First-principles data

Sc2Te3 (scandium sesquitelluride) (space group R-3) | r²SCAN+rVV10 | mean atomic volume 30.0 Å³ per atom; vs observed: Sc2Te3 (Fddd): volume = 29.41 Å³/atom (298 K, diffraction)
Zr7C6 (space group C2/m), dilute Cu solute | r2SCAN | Cu impurity relaxation volume Ω_rel 9.1 Å^3
triclinic tungstic oxide(0 0 1) | r2SCAN | ionization energy 8.11 eV
Th2Ge3Te (space group Ama2) | r2SCAN | D_calc 8.77 g/cm3 | E_coh 5.20 eV atom⁻¹ | total DOS at the Fermi energy 0.148 per eV per atom
Mo3W4Ta2 (space group P3m1) | r2SCAN | magnetic moment 0.00 μB per atom
monoclinic cobalt diantimonide(2 1 -1), spin polarisation off | r2SCAN | γ_surf 0.94 J/m²
ilmenite-type zinc metagermanate (space group R-3) | the study of doping limits (r²SCAN, against HSE06's band edges) | p-type Fermi-level pinning energy above the valence-band maximum 1.82 eV | E_CBM − E_pin for n-type doping 0.15 eV
double perovskite strontium aluminum tantalate | r2SCAN | CB to CB+1 separation ΔE at the CBM k-point 0.00 eV | closest approach in energy of the top valence band to the next lower band around the VBM 0.00 eV | smallest principal effective mass of holes 1.80 m0 | highest hole effective mass in any crystal direction 1.80 m0 | abs(E_v↑ − E_v↓) 0.00 eV | energy separation to the next band at the valence band maximum 0.00 eV
Zr3Ba4O8Se2 (space group I4/mmm) | r2SCAN | calculated E_gap 1.88 eV
Ti4KGeO2Te2 (space group P4/mmm) | r2SCAN | magnetic moment 0.00 μB per atom
ZrNbNi6 (space group P-6m2) | r2SCAN | mean atomic volume 12.4 Å³ per atom
Zr2InTl3O10 (space group P21/m) | HSE06 | calculated E_gap 1.74 eV